Experiment gives SrS (Fm-3m) a formation enthalpy of -473 kJ/mol, or -2.45 eV/atom (298 K, thermochemical tables).
Q: What does PET-OMATPES (a learned potential that was trained on r2SCAN), at its own relaxed structure and not DFT's give for rock-salt strontium sulfide?
A: The formation energy is -2.44 eV per atom.

In the lab, RhSb3 (Im-3) shows a formation enthalpy of -135.2 kJ/mol (powder, high-temperature direct synthesis calorimetry).
Task: estimate the PBEsol result for skutterudite rhodium triantimonide.
Answer: formation energy -0.40 eV per atom

In experiments on LaH2 (Fm-3m), the formation enthalpy is -48.3 kcal/mol, or -0.698 eV/atom (298 K).
Task: estimate the rVV10 result for fluorite-type lanthanum dihydride.
Answer: formation energy -0.68 eV per atom

Experimentally, Sr2MgSi2O7 (P-421m) has a formation enthalpy of -921.74 kcal/mol (298 K).
Q: What does optB86b-vdW give for Sr-åkermanite (strontium magnesium disilicate) (space group P-421m, no. 113)?
A: The formation energy is -3.15 eV per atom.

Experiment gives Lu2O3 (Ia-3) a formation enthalpy of -1877 kJ/mol (powder, 298.15 K, assessed combustion calorimetry).
Task: estimate the r2SCAN+D4 result for cubic lutetium oxide (space group Ia-3, no. 206).
Answer: formation energy -3.91 eV per atom

Task: estimate the LAK result for PdPb2 (space group I4/mcm).
Answer: formation energy -0.15 eV per atom

When RbBr (Fm-3m) is measured, the formation enthalpy is -394.6 kJ/mol (cubic, 298 K).
Q: What does PBE0 give for rock-salt rubidium bromide (space group Fm-3m, no. 225)?
A: The formation energy is -1.91 eV per atom.

Task: estimate the r2SCAN+D4 result for CuCd(SeO3)2 (space group P21/c).
Answer: formation energy -0.99 eV per atom

Q: What does BEEF-vdW give for tetragonal Sr2ZnSn2OS6 (space group P-421m, no. 113)?
A: The formation energy is -1.28 eV per atom.

Task: estimate the PBE0 result for filled skutterudite PrFe4P12.
Answer: formation energy -0.43 eV per atom

In the lab, PtAs2 (Pa-3) shows a formation enthalpy of -175.7 kJ/mol (powder, 298 K, torsion effusion decomposition pressures).
Task: estimate the vdW-DF-cx result for PtAs2 (space group Pa-3).
Answer: formation energy -0.52 eV per atom

As measured, Sr2TiO4 (I4/mmm) has a formation enthalpy of -2287.4 kJ/mol (298 K).
Q: What does SCAN give for Ruddlesden-Popper strontium orthotitanate?
A: The formation energy is -3.37 eV per atom.

Q: What does SCAN give for orthorhombic CsCu2I3 (space group Cmcm, no. 63)?
A: The formation energy is -0.70 eV per atom.

Measurements on LiN3 (C2/m) find a formation enthalpy of 10.79 kJ/mol, or 0.02797 eV/atom (thermochemical measurement).
Q: What does vdW-DF-cx give for monoclinic lithium azide (space group C2/m, no. 12)?
A: The formation energy is -0.21 eV per atom.

Task: estimate the PBE result for cubic MnIrSn (space group F-43m, no. 216).
Answer: formation energy -0.10 eV per atom

Experimentally, CdFe2O4 (Fd-3m) has a formation enthalpy of -1065 kJ/mol (298 K).
Q: What does revTPSS give for spinel CdFe2O4 (space group Fd-3m)?
A: The formation energy is -1.15 eV per atom.